Calculated properties

* InN in F-43m: HSE06 calculated E<sub>g</sub> 0.5 eV; vs measured: band gap = 0.61 eV (zincblende, direct)
* Ag1 Hg1 In1 Se3 in C222<sub>1</sub>: HSE06 calculated E<sub>g</sub> 1.3 eV
* Sr2Mg2Sb3 in C2/m: r2SCAN+rVV10 enthalpy of formation -1.0 eV atom⁻¹
* Al1 Bi1 Ga1 In1 Sb2 in P3m1: r2SCAN calculated E<sub>g</sub> 0.0 eV
* Fe3 Sn1 in P6<sub>3</sub>/mmc: OFR2 volumetric mass density 8.74 g cm⁻³, Fermi-level density of states 0.51 per eV per atom
* Ag3Cu8AuO6 in P-1: strained cells' stresses (r2SCAN+U) longitudinal (P-wave) modulus fed into AMSET 100 GPa
* Cr1 Ge1 Ta1 in P-62m: r2SCAN, for the best-conducting or the mean polarisation (remark: above a zero of ε1 at 0.44 eV that is too damped to count) lowest plasmon energy for the electric field along the most conductive direction or averaged over directions 20.67 eV
* GaN in P42/mnm: r2SCAN enthalpy of formation -0.6 eV atom⁻¹; vs measured: GaN (P63mc): formation enthalpy = -100 kJ/mol
* NiBe3 in Immm: r2SCAN rigidity modulus 104 GPa, elastic modulus (E) 257 GPa
* Fe9 Ga2 Ge3 Te8 in P-6m2: r2SCAN rigidity modulus 14 GPa, elastic modulus (E) 38 GPa
* InSbO4 in P21/c: r2SCAN volumetric mass density 6.81 g cm⁻³, energy relative to competing phases -102 meV/atom, cohesive energy E<sub>c</sub> 4.44 eV atom⁻¹; vs measured: InSbO4 (monoclinic): density = 6.89 g/cm³
* Cu2 O5 Pd3 in Cccm: r2SCAN+U, from the elastic constants polycrystalline longitudinal sound velocity 5.56 km s⁻¹, shear-wave speed in the polycrystal 2.36 km s⁻¹, Θ<sub>D</sub> (elastic) 334 K
* chalcopyrite ZnGeSb<sub>2</sub>: HSE06 calculated direct band gap 0.61 eV
* PbReO3F3 in R3: r2SCAN+rVV10 enthalpy of formation -2.2 eV atom⁻¹
* Cd1 Te2 in Pnnm: r2SCAN+rVV10 bulk modulus B<sub>0</sub> 45 GPa
* Cu1 Lu1 O3 in Pnma: derived from AMSET without the carriers' screening of phonons (r2SCAN's bands fitted to HSE06's, with spin-orbit coupling), and from the phonons' Boltzmann equation (r2SCAN+U) figure of merit zT at 600 K and optimal hole doping, with κ<sub>l</sub> scaled from its 300 K value 0.060
* Ga1 Pt2 S2 Sb1(100) surface in P2<sub>1</sub>: r2SCAN E<sub>vac</sub> − E<sub>VBM</sub> 5.6 eV
* CsCu3O2 in P-3m1: r2SCAN magnetic moment 0.0 μB/atom
* Hg3 O4 W1 in C2/c: r2SCAN+U volumetric mass density 9.82 g cm⁻³, energy relative to competing phases 13 meV/atom
* Ac1 H1 O1 in R-3m: r2SCAN volumetric mass density 7.62 g cm⁻³, energy relative to competing phases -62 meV/atom, cohesive energy E<sub>c</sub> 5.26 eV atom⁻¹
* Ga1 O7 Sb1 Sc1 Y1 in Ima2: r2SCAN rigidity modulus 92 GPa, elastic modulus (E) 231 GPa
* Cd1 O4 Sb2(110) surface in P4<sub>2</sub>/mbc: r2SCAN surface formation energy 0.3 J/m^2
* F1 H1 O1 in P2<sub>1</sub>2<sub>1</sub>2<sub>1</sub>: BSE on r2SCAN linear dichroism at the F 1s absorption edge 14.17 Mb, Bethe-Salpeter exciton binding energy E<sub>b</sub> of the first F 1s absorption peak 7.7 eV
* HfTi2O6 in Pbcn, temperature: 300: Boltzmann equation in r2SCAN lattice thermal conductivity (κ<sub>xx</sub> + κ<sub>yy</sub> + κ<sub>zz</sub>)/3 at 300 K in r2SCAN 2.3 W/m-K, minimum principal component of κ<sub>ph</sub>(300 K) from the BTE at the r²SCAN level 1.91 W/m-K, ratio of largest to smallest principal lattice thermal conductivity at 300 K from the phonon Boltzmann equation at the r²SCAN level 1.49, r2SCAN average phonon linewidth-to-frequency ratio at 300 K 3.1 %, relative coherence contribution to the lattice thermal conductivity at 300 K (BTE, r2SCAN) 33.00 %
* Cr1 Mo1 O6 Si1 in P4<sub>2</sub>nm: r2SCAN+U mean atomic volume 10 Å3/atom
* Ca1 Pb1 Sn1 Te3 in I4mm, temperature: 600, bands: hse06, doping: 19: Boltzmann transport at a constant relaxation time (r2SCAN's bands fitted to HSE06's, with spin-orbit coupling) n-type Seebeck coefficient S (10¹⁹ cm⁻³, 600 K, CRTA) -280 uV/K, electron conductivity effective mass at 600 K and a carrier concentration of 10¹⁹ cm⁻³ 0.17 m_e, Fermi surface complexity factor at an electron concentration of 10¹⁹ cm⁻³ and 600 K 4.2, peak thermoelectric power factor (PF) for electrons at 600 K with a constant relaxation time of 10 fs 20.7 μW/(cm K²), n-type PF_max (best axis, 600 K, τ = 10 fs) 29.2 μW/(cm K²), peak σS² along the most favorable axis relative to σS² along the least favorable axis at equal n-type doping (600 K) 7.4
* F2 Mg1 O2 Sn1 in Pca2<sub>1</sub>: r2SCAN, harmonic RMS displacement of Sn along one axis at 298 K (r2SCAN) 0.059 Å
* ordered SiAs<sub>0.5</sub>P<sub>0.5</sub>(11-20) surface in R3m: r2SCAN+rVV10 surface formation energy 1.4 J/m^2
* Al2 O6 Te1 in P4<sub>2</sub>/mnm: r2SCAN, quasi-harmonic to first order average linear CTE at 300 K (r2SCAN) 4.7 ppm/K, mean linear CTE (300–1000 K, r2SCAN) 6.6 ppm/K, average Grüneisen parameter at 300 K (r2SCAN) 1.10, (∂P/∂T)_V at 300 K (r2SCAN) 3.10 MPa/K
* CaAl2C2 in P63/mmc: r2SCAN mean atomic volume 13 Å3/atom
* GeSi3C4 in Pmc21: HSE06 enthalpy of formation -0.1 eV atom⁻¹
* Nb2 Zr1 in P-3m1, spin-orbit: if heavy: isotropic Eliashberg theory in r2SCAN r2SCAN superconducting transition temperature from isotropic Eliashberg theory including any spin-orbit correction 15.9 K